Task: estimate the LDA result for intermetallic Np2Pt2Sn (P4/mbm).
Answer: volume 20.7 Å³ per atom

Task: estimate the PET-OMat-S (machine-learned potential) result for Ni3PdPt4Bi8 (P-3m1).
Answer: volume 22.1 Å³ per atom

Q: What does PBEsol give for potassium gold selenide (KAuSe) (Cmcm)?
A: The volume is 29.0 Å³ per atom.
Measurements on it find a volume of 29.27 Å³/atom (diffraction).

Q: What does PBEsol give for Ta2Nb2CN3 (Cm) (-1% uniaxial strain along [100])?
A: The volume is 10.5 Å³ per atom.

Q: What does PBEsol give for Cd2HgSeTe2 (Imm2)?
A: The volume is 25.5 Å³ per atom.

Task: estimate the rev-vdW-DF2 result for TiNBr (R-3m) (+0.75% biaxial strain in the (0001) plane).
Answer: volume 16.4 Å³ per atom
When unstrained TiNBr (Pmmn) is measured, the volume is 18.26 Å³/atom (diffraction).

Q: What does HSEsol give for L12 FePd3 (at 2.5 GPa)?
A: The volume is 13.9 Å³ per atom.

Q: What does r²SCAN give for ZnSbAs (P3m1)?
A: The volume is 21.6 Å³ per atom.

Task: estimate the rev-vdW-DF2 result for ordered ZrS0.8Se1.2 (P3m1).
Answer: volume 24.0 Å³ per atom

Task: estimate the PBEsol result for Zn4BiSe2Cl (I4/mmm).
Answer: volume 19.9 Å³ per atom

Task: estimate the HSE06+D3 result for C8H6S2 (P21/c) (+0.75% uniaxial strain along [001]).
Answer: volume 12.0 Å³ per atom
Measurements on unstrained C8H6S2 (P21/c) find a volume of 11.85 Å³/atom (173 K, diffraction).

Q: What does r²SCAN give for strontium lanthanum copper germanide (SrLaCu2Ge12) (I4/mmm)?
A: The volume is 20.6 Å³ per atom.